monoclinic Ba<sub>2</sub>Mg<sub>2</sub>SeS<sub>3</sub> (Cm, monoclinic) / r2SCAN+rVV10 / volume per atom: 26.7 Å³ per atom
trigonal LaAcBr<sub>2</sub> (P-3m1, trigonal) / r2SCAN+rVV10 / volume per atom: 30.1 Å³ per atom
rhombohedral LiSiBO<sub>4</sub> (R-3, rhombohedral) / r2SCAN+rVV10 / volume per atom: 15.6 Å³ per atom [experiment: LiSiBO4 (I-4): volume 9.29 Å³/atom (diffraction)]
trigonal K<sub>2</sub>Al<sub>7</sub> (P-3m1, trigonal) / r2SCAN / volume per atom: 22.4 Å³ per atom
polar Dion–Jacobson phase CsNdNb<sub>2</sub>O<sub>7</sub> / r2SCAN / volume per atom: 15.3 Å³ per atom [experiment: volume 15.13 Å³/atom (diffraction)]
hexagonal Cs<sub>3</sub>Li<sub>2</sub>SnAs<sub>3</sub> (P-62m, hexagonal) / r2SCAN+rVV10 / volume per atom: 32.9 Å³ per atom
Ba2PtH2O2 (I4/mmm) / r2SCAN / volume per atom: 14.8 Å³ per atom
MgPt3H (Pm-3m) / PBE / volume per atom: 13.1 Å³ per atom